Computed values

| compound | space group | case | functional | remark | result | measured |
|---|---|---|---|---|---|---|
| MnNi2 | P21/m, no. 11 | -3% uniaxial strain along [100] | SevenNet-0 (machine-learned potential) | - | E_strain 4.260 meV per atom; uniaxial stress σ (positive in tension) -4.234 GPa | - |
| C18H12N4 | P-1, no. 2 | at 1 GPa | r2SCAN+D3(BJ)-ATM | - | V/N 9.9 Å3/atom | C18H12N4 (P-1) at ambient pressure: volume = 11.19 Å³/atom (295 K, diffraction) |
| CrHf2NbN4 | I-4m2 | - | PBEsol+DMFT | - | maximum long-time d-shell magnetic moment in the paramagnetic phase 2.997 μ_B; largest unscreened (instantaneous) d-shell local moment 3.259 μ_B | - |
| CrMoCN | P3m1 | -1% biaxial strain in the (0001) plane | GGA-PBEsol | - | relative change in the (0001) interplanar spacing 0.490 % | - |
| Mg3V2O8 (magnesium orthovanadate) | Cmce, no. 64 | - | r²SCAN | - | formation energy per atom -2.88 eV/atom | - |
| Sr4ZnCdSn4O2S12 | P-4, no. 81 | on the lattice of Sr4ZnCdGe4O2S12 | r2SCAN+rVV10 | - | computed smallest valence-to-conduction band gap at the same k-point 2.525 eV | - |
| Mn4VFeTi2N2 | I4/mmm, no. 139 | - | GGA-PBEsol | - | crystallographic density Dx 6.973 g/cc; nearest-neighbor distance averaged over all atoms 2.034 angstrom; unit-cell parameter a 5.316 angstrom; lattice constant c 7.588 angstrom; mean Ti-site bond distance (CN = 8) 2.664 angstrom | - |
| Sr4Ca4Mg3Ag | P1 | - | GGA-PBEsol | - | N(E) within ~0.4 eV of EF 1.080 states/eV per atom | - |
| Zr10PdPt | C2/m | - | HSE06 | - | V/N 21.4 Å3/atom | - |
| vacancy-ordered double perovskite Cs2PtCl6 | Fm-3m | +1.6% uniaxial strain along [110], other dimensions held | GLLB-SC | doubtful | me* 1.04 mₑ | - |
| CaIn2GeCl6 | R3, no. 146 | - | MS2 | - | computed smallest valence-to-conduction band gap at the same k-point 3.680 eV | - |
| PbLa2Nb2O9 | I4/mmm, no. 139 | on the lattice of BaLa2Nb2O9 | LAK | - | computed smallest valence-to-conduction band gap at the same k-point 2.599 eV | - |
| TaPt4Se8Te2 | P3m1, no. 156 | - | PBEsol+SOC | - | N(E) within ~0.4 eV of EF 0.393 states/eV per atom | - |
| CH3N3O2S | P-1, no. 2 | - | rVV10 | - | V/N 11.2 Å3/atom | volume = 11.45 Å³/atom (120 K, diffraction) |
| HfPd7 | Fm-3m, no. 225 | - | GGA-PBEsol | - | N(E) within ~0.2 eV of EF 0.902 states/eV per atom | - |
| PbCd3SeTe3 | R3m, no. 160 | - | PET-OMAD-S (machine-learned potential) | - | modulus of rigidity (Hill average) 4.66 GPa; E_Hill 13.45 GPa; elastic stiffness coefficient c11 48.48 GPa; elastic stiffness coefficient c12 34.20 GPa; elastic stiffness coefficient c13 31.21 GPa; elastic stiffness coefficient c33 55.05 GPa | - |